Computed values

Compound	Space group	Case	Method	Remark	Result	experiment
Co2HfSiGe	P4/mmm	2/2 SL	DFT-r2SCAN	-	density of states N(E) averaged over approximately E_F ± 0.4 eV 0.540 states/eV per atom	-
Ta3Fe2	I4/mmm	-	DFT-r2SCAN	-	density of states N(E) averaged over approximately E_F ± 0.4 eV 0.805 states/eV per atom; spin polarization near the Fermi level -19.74 %; maximum site-projected spin moment 2.377 Bohr magnetons	-
ReB	I4_1/amd	-	DFT-r2SCAN	-	density of states N(E) averaged over approximately E_F ± 0.4 eV 0.436 states/eV per atom	-
ScTaN2	R3m	-	DFT-PBEsol	-	density of states N(E) averaged over approximately E_F ± 0.4 eV 0.101 states/eV per atom	-
InSnCu2	P-3m1	4/4 SL	DFT-PBEsol	-	density of states N(E) averaged over approximately E_F ± 0.4 eV 0.356 states/eV per atom	-
TaTi	Pmma	2/2 SL	DFT-PBEsol	-	density of states N(E) averaged over approximately E_F ± 0.4 eV 1.233 states/eV per atom	-
NaLiTi2S4	P2/m	1 + 1 superlattice	DFT-HSE06	-	density of states N(E) averaged over approximately E_F ± 0.4 eV 0.397 states/eV per atom	-
YErPd2As2P2	P4mm	1/1 SL	DFT-HSE06	doubtful	density of states N(E) averaged over approximately E_F ± 0.4 eV 0.517 states/eV per atom; spin polarization near the Fermi level 6.68 %	-
HfNiAuSi2	I-4m2	-	vdW-DF	-	density of states N(E) averaged over approximately E_F ± 0.4 eV 0.353 states/eV per atom	-
Ti6SnPb	P-3	3/3 SL	DFT-HSE06	-	density of states N(E) averaged over approximately E_F ± 0.4 eV 0.938 states/eV per atom	-
ordered Zr1.5Ti1.5Sn	P-6m2	1/1 SL	DFT-HSE06	-	density of states N(E) averaged over approximately E_F ± 0.4 eV 0.717 states/eV per atom	-
In4HgSeTe2	P2/m	-	DFT (LDA)	-	density of states N(E) averaged over approximately E_F ± 0.4 eV 0.391 states/eV per atom	-
SrCaIr2O6	Amm2	1/1 SL	OFR2	-	density of states N(E) averaged over approximately E_F ± 0.4 eV 0.496 states/eV per atom	-
Zr2Si (dizirconium silicide)	P4/nmm	-	DFT (LDA)	-	density of states N(E) averaged over approximately E_F ± 0.4 eV 0.657 states/eV per atom	-
NiPdB	P4/nbm	2/2 SL	rev-vdW-DF2	-	density of states N(E) averaged over approximately E_F ± 0.4 eV 0.561 states/eV per atom	-
AuIn2Sn2Sb	P2/c	2/2 SL	DFT-r2SCAN	-	density of states N(E) averaged over approximately E_F ± 0.4 eV 0.409 states/eV per atom	-
Mg4ZnSiAl4	Pmma	2/2 SL	DFT-HSE06	-	density of states N(E) averaged over approximately E_F ± 0.4 eV 0.311 states/eV per atom	-
Hf2Zr2C	P4mm	2/2 SL	BEEF-vdW	-	density of states N(E) averaged over approximately E_F ± 0.4 eV 1.156 states/eV per atom	-
Nd2MnReGe2	P-4m2	1 + 1 superlattice	DFT-r2SCAN	doubtful: the cell isn't fully relaxed	density of states N(E) averaged over approximately E_F ± 0.4 eV 0.925 states/eV per atom; spin polarization near the Fermi level 34.25 %; maximum site-projected spin moment 3.507 Bohr magnetons	-
YGe2	P6/mmm	-	DFT-HSE06	-	density of states N(E) averaged over approximately E_F ± 0.4 eV 0.405 states/eV per atom	-
La2Pd4Sb2AsP	P2_1/m	2/2 SL	DFT-HSE06	-	density of states N(E) averaged over approximately E_F ± 0.4 eV 0.278 states/eV per atom	-
Zr3Ti3CN2	P-31m	2/2 SL	HLE17	-	density of states N(E) averaged over approximately E_F ± 0.4 eV 0.817 states/eV per atom; spin polarization near the Fermi level -14.40 %; maximum site-projected spin moment 0.366 Bohr magnetons	-
TiAg	Pmma	-	DFT-HSE06	-	density of states N(E) averaged over approximately E_F ± 0.4 eV 0.562 states/eV per atom; spin polarization near the Fermi level -0.75 %; maximum site-projected spin moment 1.342 Bohr magnetons	-
Ca3MgC	Pm-3m	-	DFT-HSE06	-	density of states N(E) averaged over approximately E_F ± 0.4 eV 0.693 states/eV per atom; Hill-averaged shear modulus G_H 17.24 GPa; Young's modulus E in the Hill approximation 44.95 GPa; c11 80.28 GPa; c12 17.03 GPa; c44 11.21 GPa	-
Ti2ON	P-62m	1/1 SL	DFT-r2SCAN	-	density of states N(E) averaged over approximately E_F ± 0.4 eV 0.535 states/eV per atom	-
rock-salt ZrC	Fm-3m	-	DFT-r2SCAN	-	density of states N(E) averaged over approximately E_F ± 0.4 eV 0.142 states/eV per atom; Hill-averaged shear modulus G_H 171.6 GPa; Young's modulus E in the Hill approximation 412.6 GPa; c11 473.4 GPa; c12 109.4 GPa; c44 165.0 GPa	shear modulus 170 GPa (cubic, polycrystal, 293 K), Young's modulus 400 GPa (ceramic, typical value), C11 470 GPa (roughly, at room temperature, from phonon dispersion curves), C12 98.7 GPa (single crystal, 298 K, carbon-deficient, ZrC0.89 to ZrC0.94), C44 159.3 GPa (single crystal, 298 K, carbon-deficient, ZrC0.89 to ZrC0.94)
HfVSe4	P-3m1	1/1 SL	DFT (LDA)	-	density of states N(E) averaged over approximately E_F ± 0.4 eV 0.541 states/eV per atom; spin polarization near the Fermi level 48.93 %; maximum site-projected spin moment 1.097 Bohr magnetons	-
Ti2TaWMo2Co2	Pmm2	1 + 1 superlattice	DFT-PBEsol	-	density of states N(E) averaged over approximately E_F ± 0.4 eV 1.057 states/eV per atom; spin polarization near the Fermi level 4.51 %; maximum site-projected spin moment 0.760 Bohr magnetons	-
PtNi3	P63/mmc	-	DFT-PBEsol	-	density of states N(E) averaged over approximately E_F ± 0.4 eV 1.629 states/eV per atom; spin polarization near the Fermi level -56.36 %; maximum site-projected spin moment 0.674 Bohr magnetons	-
rutile-type tungsten dioxide	-	-	DFT-r2SCAN	-	density of states N(E) averaged over approximately E_F ± 0.4 eV 0.306 states/eV per atom; Hill-averaged shear modulus G_H 160.1 GPa; Young's modulus E in the Hill approximation 411.0 GPa; c11 463.9 GPa; c12 347.6 GPa; c13 173.8 GPa	-
AgHgGa2O4	P-6m2	-	DFT-PBEsol	-	density of states N(E) averaged over approximately E_F ± 0.4 eV 0.282 states/eV per atom	-
Cd2Ti4SiC	P2/m	1/1 SL	TASK	-	density of states N(E) averaged over approximately E_F ± 0.4 eV 0.515 states/eV per atom	-